Computed values

PBEsol run on GaB2N2P in I-4m2, No. 119, (001) in-plane biaxial strain of +1.2% finished: calculated bandgap = 0.78 eV
LDA run on TaW in P4/nmm, No. 129, superlattice with 2/2 periodicity finished: average volume per atom = 16.2 Å3/atom
r2SCAN run on Li4ICl3 in Pm-3m, No. 221 finished: calculated bandgap = 6.15 eV
PBEsol run on TiTa2C3 in P-3m1, No. 164 finished: c-axis resistivity–mean free path product = 8.542 10⁻¹⁶ Ω m²
PET-MAD-S 1.6 (machine-learned potential) run on Ti2MoRu in P4/mmm, No. 123 finished: bulk modulus B = 167 GPa
PBEsol run on GaAl2PAs2 in I-4m2, No. 119 finished: lowest zone-centre optic mode frequency (negative when imaginary) = 77.53 cm-1, mean high-frequency relative permittivity = 10.26, average κL at 300 K = 28.04 W m-1 K-1, κL perpendicular to c at 300 K = 31.80 W m-1 K-1, isotropic average of the lattice thermal conductivity tensor at 300 K in the absence of isotopic disorder = 28.43 W m-1 K-1, static refractive index n(0) averaged over directions = 3.203
TPSS run on RbNa5 in P-3m1 finished: DOS within ~0.4 eV of EF = 0.548 states/eV per atom
LAK run on In3P2As in P3m1, No. 156 finished: calculated bandgap = 1.17 eV
r2SCAN run on rhombohedral germanium telluride, 2 GPa finished: calculated Eg^dir = 0.603 eV
SevenNet-0 (machine-learned potential) run on NiCuAl in P3m1, No. 156 finished: Hill-averaged shear modulus GH = 43.86 GPa, VRH Young's modulus = 119.6 GPa, C11 = 202.8 GPa, C12 = 110.2 GPa, C13 = 108.8 GPa, C33 = 265.0 GPa
PBEsol run on InGaAl2P4 in P-42m, No. 111 finished: ρ_calc = 3.499 g/cm³, mean distance to the closest neighbouring atom = 2.392 Å, unit-cell parameter a = 5.571 Å, c = 5.542 Å, mean distance between the phosphorus site and the 4 closest atoms = 2.409 Å
PET-MAD-S 1.6 (machine-learned potential) run on 2H-zinc selenide finished: average volume per atom = 22.8 Å3/atom [observed: volume 22.39 Å³/atom (diffraction)]
PBE0 run on zinc-blende SiGe, 2 GPa finished: calculated Eg^dir = 3.345 eV
r2SCAN run on YScIn2N4 in P4mm, No. 99 finished: average volume per atom = 12.9 Å3/atom
PBEsol run on potassium tetrabromoplatinate(II) (K2PtBr4) in P4/mmm, No. 123 finished: enthalpy of formation = -1.23 eV/atom [observed: formation enthalpy -915.2 kJ/mol (298.15 K, National Bureau of Standards selected thermochemical value)]
PBEsol run on W2AgPt in Pmm2, No. 25 finished: bulk modulus B = 272 GPa
HSE06@PBE run on MoSi2-type OsAl2, (110) in-plane biaxial strain of +1% finished: calculated bandgap = 0.90 eV
PBEsol+D3 run on cubic lithium antimonide finished: calculated Eg^dir = 2.370 eV [observed: Li3Sb (Fm-3m): smallest direct gap 3.1 eV (film, optical)]
LDA run on AlBNP in P3m1, No. 156, ε_[11-20] = -0.5%, uniaxial finished: average volume per atom = 11.2 Å3/atom
PET-OMat-S (machine-learned potential) run on NiAgRu2 in P4/mmm finished: Hill-averaged shear modulus GH = 70.96 GPa, VRH Young's modulus = 191.0 GPa, C11 = 290.4 GPa, C12 = 173.7 GPa, C13 = 171.7 GPa, C33 = 247.8 GPa
RPBE run on ScAlN2 in P4/nmm, No. 129, (001) in-plane biaxial strain of +0.8% finished: average volume per atom = 10.5 Å3/atom
PET-OMAD-S (machine-learned potential) run on ZnHg3Se4 in P-43m, No. 215 finished: bulk modulus B = 54 GPa
PBEsol run on IrCuAl2 in P4/mmm, No. 123 finished: ρ_calc = 9.735 g/cm³, mean distance to the closest neighbouring atom = 2.580 Å, unit-cell parameter a = 4.251 Å, c = 2.924 Å, mean distance between the iridium site and the 12 closest atoms = 2.708 Å
PBE run on TaNb in P4/nmm, No. 129 finished: DOS within ~0.2 eV of EF = 1.319 states/eV per atom, average Fermi velocity = 5.227 10⁵ m/s
SCAN run on wurtzite boron phosphide finished: electron effective mass = 0.34 m₀ [observed: BP (zincblende, F-43m): electron mass 0.67 m_e (300 K)]
PBEsol run on rutile SnO2 in P42/mnm (remark: without LO-TO splitting) finished: highest-frequency Γ mode without LO–TO splitting = 735 cm-1 [observed: highest zone-centre phonon 777 cm⁻¹ (rutile, single crystal, B2g mode)]
PBE run on indium monotelluride-II, 8 GPa finished: DOS within ~0.2 eV of EF = 0.393 states/eV per atom, average Fermi velocity = 11.50 10⁵ m/s
rev-vdW-DF2 run on TiCd in P4/nmm, +1% biaxial strain in the (001) plane finished: DOS within ~0.2 eV of EF = 0.692 states/eV per atom, average Fermi velocity = 3.246 10⁵ m/s, mean in-plane stress (negative in compression) = 1.407 GPa
PBEsol run on LiGa2Ge in Fm-3m finished: average volume per atom = 17.4 Å3/atom
PET-OMat-S (machine-learned potential) run on InAl2P2As in I-4m2, No. 119 (remark: without LO-TO splitting) finished: highest-frequency Γ mode without LO–TO splitting = 412 cm-1
PBE run on hexagonal tungsten mononitride in P-6m2, No. 187, keeping the WC lattice finished: DOS within ~0.2 eV of EF = 0.500 states/eV per atom, average Fermi velocity = 7.059 10⁵ m/s
PBEsol run on MgZnTe2 in P-4m2, No. 115, (001) in-plane biaxial strain of -3% finished: unit-cell parameter a = 4.266 Å, c = 6.535 Å, ρ_calc = 4.816 g/cm³, mean distance to the closest neighbouring atom = 2.656 Å, distance from magnesium to the closest atom in its first coordination shell = 2.752 Å, longest Mg–neighbour distance in the first coordination sphere = 2.752 Å